Simulation summary

Au3Fe (space group I4/mmm) by EAM (force field) (remark: without LO-TO splitting) → top zone-centre optical mode 179 cm-1
Be3Cd3Se2Te4 (space group P3m1) by PBEsol (remark: without LO-TO splitting) → top zone-centre optical mode 520 cm-1
AgCuRb2Se4Zn2 (space group C2/m), uniaxially strained by -1.6% along [100] by r²SCAN (remark: without LO-TO splitting) → top zone-centre optical mode 311 cm-1
GaMg3N (space group Pm-3m) by AM05 (remark: without LO-TO splitting) → top zone-centre optical mode 496 cm-1
BNi2 (space group I4/mcm), (001) plane strained biaxially by -2% by HSE03 (remark: without LO-TO splitting) → top zone-centre optical mode 491 cm-1
Al2As2InSb (space group Immm) by LDA (remark: without LO-TO splitting) → top zone-centre optical mode 252 cm-1
ordered InP0.5As0.25Sb0.25 (space group I-4) by PBEsol (remark: without LO-TO splitting) → top zone-centre optical mode 309 cm-1
ordered GeS0.2Se0.2Te0.6 (space group Cm), +2% (001) biaxial strain, out-of-plane dimension fixed by PBEsol (remark: without LO-TO splitting) → top zone-centre optical mode 234 cm-1
CuNi4W (space group F-43m) by PBEsol (remark: without LO-TO splitting) → top zone-centre optical mode 474 cm-1
AgAl (space group P213) by SevenNet-l3i5 (machine-learned potential) (remark: without LO-TO splitting) → top zone-centre optical mode 232 cm-1
Ag4Au3 (space group Immm) by PBEsol (remark: without LO-TO splitting) → top zone-centre optical mode 164 cm-1
t-LaNbO4 by r²SCAN (remark: without LO-TO splitting) → top zone-centre optical mode 807 cm-1; vs expt.: LaNbO4 (monoclinic fergusonite, C2/c): highest zone-centre phonon = 803.4 cm⁻¹ (powder, 300 K, Raman spectroscopy)
MoRu3 (space group P6_3/mmc) by r²SCAN (remark: without LO-TO splitting) → top zone-centre optical mode 236 cm-1
OSb2Sr5Te (space group P4/mmm), keeping the Ba5Sb2OTe lattice by HSE06 (remark: without LO-TO splitting) → top zone-centre optical mode 232 cm-1
AgCNO (space group Cmcm), (010) plane strained biaxially by +0.8% by HSE06+D3 (remark: doubtful: it relaxed to a cell whose proportions differ from the given one's by over 8%; without LO-TO splitting) → top zone-centre optical mode 2286 cm-1
TaWTi2C4 (space group R3m) by r²SCAN (remark: without LO-TO splitting) → top zone-centre optical mode 714 cm-1